compound, symmetry, system, method, remark, result, measured
lacunar spinel Mo4AlS8, F-43m, -, BLYP, -, net magnetic moment 0.0 μB/atom, -
bismuth indate, Pnma, +1% biaxial strain in the (001) plane, DFT-PBE, -, longest distance from Bi to its first shell of neighbours 2.288 Å; strain normal to the (001) plane -0.927 %, -
Ba2ZnN2, I4/mmm, -, DFT-HSE06, -, calculated smallest direct gap 1.258 eV, -
AgCuSnBi, Pmm2, -, PET-OMat-S (machine-learned potential), -, formation energy 0.1 eV/atom, -
ordered InP0.5As0.5, P-4m2, -3% biaxial strain in the (001) plane, DFT-HSE06, -, calculated band gap 0.7 eV, -
tungsten, -, -4.5% biaxial strain in the (001) plane, EAM (force field), -, "energy relative to the unstrained cell 112.2 meV/atom; mean in-plane stress, positive in tension -24.32 GPa", -
In4O4SSe, Pmmm, -, DFT-PBEsol, -, volume 17 Å³/atom, -
rhombohedral tungsten disulfide, -, -, rev-vdW-DF2, -, calculated band gap 1.0 eV, optical gap 2.07 eV (3R)
2H-copper gallium oxide, -, -, DFT-PBE, without LO-TO splitting, highest zone-center phonon frequency 717 cm-1, "CuGaO2 (rhombohedral delafossite, R-3m): highest zone-centre phonon 729 cm⁻¹ (Raman spectroscopy)"
ordered Mg0.5Zn0.5O, P-6m2, -, MACE-MPA-0 (machine-learned potential), -, elastic constant C44 82.27 GPa, -
Sc2Y2AlN5, R3m, at 20 GPa, DFT-PBEsol, -, change in volume -8.218 %, -
Pt2Cu3, P-3m1, -, SevenNet-0 (machine-learned potential), without LO-TO splitting, highest zone-center phonon frequency 229 cm-1, -